First-principles data

r²SCAN run on LaGa₀.₅Cu₀.₅O₃ (R3̄c, No. 167), randomly mixed alloy (remark: The cell didn't keep the structure that is given, since the atoms of one kind of site moved 0.19 Å together, so its values are those of a distorted form) finished: atomic volume = 12 Å^3/atom
r²SCAN run on Al₃RhC₃ (R3̄m, No. 166), randomly mixed alloy (remark: The cell didn't keep the structure that is given, since its atoms moved up to 1.4 Å from their sites, so its values are those of a distorted form; Its Rh was calculated without spin, though such an ion may have a moment. In our three tests the state with spin was the lower, so these values may be a wrong state's) finished: atomic volume = 12 Å^3/atom
r2SCAN+rVV10 run on BaYAgSe₃ (Cmcm, No. 63) finished: atomic volume = 27 Å^3/atom; vs measured: volume 26.36 Å³/atom (diffraction)
r²SCAN run on In₂Si₁.₃Ge₀.₇O₇ (C2/m, No. 12), randomly mixed alloy finished: atomic volume = 12 Å^3/atom